HSE06 gives Bi2Te3 (R-3m) a theoretical smallest direct gap of 0.547 eV. Experiment gives it a smallest direct gap of 0.18 eV.
PBE gives iridarsenite (IrAs2) (P21/c) a theoretical smallest direct gap of 1.038 eV.
PBE+D3(BJ) gives a nanosheet of Cd2In2O5 (P-3m1) (number of layers: 1) a theoretical smallest direct gap of 0.961 eV.
PBEsol predicts that a (010)-oriented In2GaAs2Sb surface (Imm2) (slab thickness = 6.4 Å) (remark: doubtful: the gap is so narrow that the bands may be crossed or inverted) has a theoretical smallest direct gap of 0.689 eV.
PBE gives HfSSe (P3m1) a theoretical smallest direct gap of 1.650 eV.
PBE+D3(BJ) gives a nanosheet of In3GaSe3S (Pm) (N = 3 layers) a theoretical smallest direct gap of 0.905 eV.
HSE06@PBE gives MgSnSSe (R3m) a theoretical smallest direct gap of 1.008 eV.
HSE06 predicts that CdZnO2 (Cm) has a theoretical smallest direct gap of 1.443 eV.
LDA gives a nanosheet of tungstenite (WS2) (P63/mmc) (N = 3 layers) a theoretical smallest direct gap of 1.923 eV. Experiment gives bulk WS2 (P63/mmc) a smallest direct gap of 1.97 eV (spectroscopic ellipsometry).
HSE06@PBE predicts that a (001)-oriented scheelite-type PbWO4 surface (I41/a) (slab thickness = 5.8 Å) (remark: doubtful: the step to a band edge, which was taken from another method's bands, may not hold here) has a theoretical smallest direct gap of 4.094 eV. In the lab, bulk PbWO4 (I41/a) shows an optical gap of 4.2 eV (room-temperature reflectance maximum).
HSE06@PBE predicts that TlGaSeTe (P4/mbm) has a theoretical smallest direct gap of 1.112 eV.
HSE06 gives the (110) surface of ZrNF (F-43m) (7.3 Å film) a theoretical smallest direct gap of 4.518 eV.